{"compound": "BaCa₂P₂", "space_group": "P3̄m1", "system": "+3% uniaxial strain along [11-20]", "method": "r2SCANh", "calculated VBM–CBM gap [eV]": 2.2}
{"compound": "2H-WSe₂", "system": "at 1.5 GPa", "expt.": "WSe2 (P63/mmc) at ambient pressure: band gap = 1.2 eV (indirect)", "method": "HSE06+D3(BJ)", "calculated VBM–CBM gap [eV]": 1.4}
{"compound": "NaLiZrSe₃", "space_group": "C2/m", "system": "+1.6% biaxial strain in the (001) plane, other dimensions held", "method": "DD-RSH-CAM", "calculated VBM–CBM gap [eV]": 2.4}
{"compound": "CdZn₂SeTe₂", "space_group": "P2", "method": "HISS", "calculated VBM–CBM gap [eV]": 1.4}
{"compound": "NiIn₂", "space_group": "Fm3̄m", "system": "-1% biaxial strain in the (001) plane", "method": "HSE06", "calculated VBM–CBM gap [eV]": 0.0}
{"compound": "HfS₃", "space_group": "P2₁/m", "system": "+2% uniaxial strain along [100]", "expt.": "unstrained HfS3 (monoclinic P2_1/m, P21/m): band gap = 2.45 eV (single crystal, UV-VIS absorption)", "method": "r2SCAN+D3(BJ)", "calculated VBM–CBM gap [eV]": 1.4}
{"compound": "BaSe2S", "space_group": "Cc", "method": "PBEsol+SOC", "calculated VBM–CBM gap [eV]": 1.7}
{"compound": "CrB-type ScSi", "expt.": "band gap = 0 eV (metallic, no gap)", "method": "mBEEF", "calculated VBM–CBM gap [eV]": 0.0}
{"compound": "tetragonal LaVO4", "space_group": "I41/amd", "expt.": "LaVO4 (monoclinic monazite, P21/c): band gap = 3.5 eV (powder)", "method": "PBEsol+U", "calculated VBM–CBM gap [eV]": 3.1}
{"compound": "β-SnTe", "system": "-2.25% uniaxial strain along [001], other dimensions held", "expt.": "unstrained SnTe (NaCl type, Fm-3m): band gap = 0.3 eV", "method": "HISS", "calculated VBM–CBM gap [eV]": 0.2}
{"compound": "TiPd₇", "space_group": "Fm3̄m", "system": "+3% biaxial strain in the (001) plane, other dimensions held", "method": "SCAN+rVV10", "calculated VBM–CBM gap [eV]": 0.0}
{"compound": "Rb₂K₃AgO₂Te", "space_group": "Pmm2", "system": "+3% biaxial strain in the (100) plane, other dimensions held", "method": "HSE06", "calculated VBM–CBM gap [eV]": 2.5}